First-principles data

Formula	Symmetry	System	observed	Theory	Result
BaIn₂O₄	No. 141	keeping the BaAu₂O₄ lattice	unstrained BaIn2O4 (monoclinic, P21/c): band gap = 2.8 eV (powder, diffuse reflectance)	HSE06	calculated smallest direct gap 3.290 eV
ordered Cr₃Al₀.₅Ga₀.₅N	No. 225	-	-	LDA	density of states within about 0.2 eV of the Fermi level 1.037 states/eV per atom
Ba₂O₆SnZr	No. 87	-	-	r2SCAN	volume 14.5 Å³/atom
Ga₆SSe₅	No. 156	uniaxially strained by +1.6% along [11̄00]	-	r2SCAN+D3(BJ)	calculated band gap 1.32 eV